When neutral Ag on the Au site in tetragonal HfAuAg [P4/nmm] (supercell of 24 atoms) is calculated with HSE06, the electronic DOS in a window of about ±0.4 eV centered on the Fermi energy is 0.342 states/eV per atom.

When rhombohedral LaY2B6 [R-3m] is calculated with r²SCAN-L, the enthalpy of formation is -0.45 eV per atom.

When orthorhombic ordered Sc0.25In0.5Al0.25N [Amm2] is calculated with HSE06, the calculated maximum bandgap in the neighbourhood of the Fermi energy is 2.328 eV and the calculated energy gap between occupied and unoccupied states is 2.328 eV.

We ran HSE06 on tetragonal Y2MnSe4 [I4_1/amd] and found that its calculated maximum bandgap in the neighbourhood of the Fermi energy is 1.653 eV, its calculated energy gap between occupied and unoccupied states is 1.653 eV and its maximum local spin moment is 4.518 μ_B.

When a (10-10)-oriented hexagonal MgScPt surface [P-62m] (12.3 Å thick film) is calculated with HSE03 (remark: doubtful: it includes the strain energy of another functional's geometry), the specific surface energy is 1.28 J/m2.

We ran PBEsol+D3 on the (100) surface of BeZn2Te3 [Imm2] (4.2 Å film) and found that its calculated bandgap energy is 2.62 eV.

We ran PBEsol on a (10-10)-oriented rhombohedral MgY4Zn2Al surface [R-3m] (4.4 Å thick film) and found that its E_vac − EF is 3.32 eV.

We ran PET-OMat-S (machine-learned potential) on the (001) surface of LaZnGa3 [P21/m] (11.4 Å film) and found that its specific surface energy is 0.72 J/m2.

In experiments on KCrO2 (R-3m), the volume is 11.97 Å³/atom (diffraction). We ran HSE06 on KCrO2 [P63/mmc] (remark: not the ground state) and found that its volume per atom is 12.0 Å³/atom.

When the (001) surface of GeO2 [C2/m] (10.6 Å film) is calculated with HISS (remark: doubtful: it includes the strain energy of another functional's geometry), the specific surface energy is 0.68 J/m2.

When the neutral O self-interstitial in cubic BaSrCoWO6 [F-43m] (supercell of 40 atoms) is calculated with PBEsol+DMFT (remark: not the ground state), the largest long-lived d-shell local moment in the paramagnetic state is 2.847 μ_B and the maximum instantaneous local moment of a d shell is 2.882 μ_B.

We ran r2SCAN on a (100) slab of tetragonal SFRO (Sr2FeReO6) [I4/m] (11.0 Å thick film) (remark: doubtful) and found that its ⟨dNN⟩ is 1.996 angstrom, its film thickness measured between the outermost atomic centers is 11.07 angstrom and its min. internuclear distance is 1.748 angstrom.